First-principles data

PBEsol run on WMo2 in Fmmm, (001) surface, 6.7 Å film finished: specific surface energy = 3.3 J/m2
PBE run on wurtzite gallium(III) arsenide in P63mc, Al-on-Ga substitution, 1 out of 24 (remark: doubtful: it includes the strain energy of another functional's geometry) finished: substitution energy = -0.3 eV
PBE+D3(BJ) run on 1T'-molybdenum ditelluride finished: density of states within about 0.4 eV of the Fermi energy = 0.370 states/eV per atom
HSE03 run on LaCuOSe in P4/nmm, (100) surface, 4.0 Å film finished: computed E_gap = 1.9 eV; vs experiment: bulk LaCuOSe (P4/nmm): band gap = 2.8 eV (powder, diffuse reflectance absorption edge)
PBE run on SnSiO4 in P21 (remark: doubtful) finished: directionally averaged hole effective mass (harmonic mean) = 5.491 mₑ
PBE run on Ta6InSn in Pm-3, neutral In vacancy, 32-atom cell, chemical potentials of the pure elements finished: E_f = 3.3 eV
PBEsol run on germanium monotelluride, slab cut parallel to the (11-20) plane, around 10 angstroms thick, outermost germanium swapped out for lead finished: computed E_gap = 0.2 eV
RPBE run on rutile stannic oxide, (100) face, 9.5 Å thick finished: computed E_gap = 1.0 eV; vs experiment: bulk SnO2 (rutile, P42/mnm): band gap = 3.7 eV
PBEsol+D3(BJ) run on Bi2BrI5 in Cm finished: effective mass of electrons = 0.37 mₑ
PBEsol run on VNbCN in P3m1 finished: lowest zone-center optical phonon frequency (negative if imaginary) = 214.7 cm^-1
HSE06@PBE run on zinc-blende cadmium telluride in F-43m, (110) face, 9.2 Å thick finished: ionization potential (IP) = 5.7 eV; vs experiment: ionisation energy = 5.78 eV ((110) face)
r2SCAN run on SnGe in Pmma, In-on-Sn substitution, 25% In doping finished: density of states within about 0.4 eV of the Fermi energy = 0.147 states/eV per atom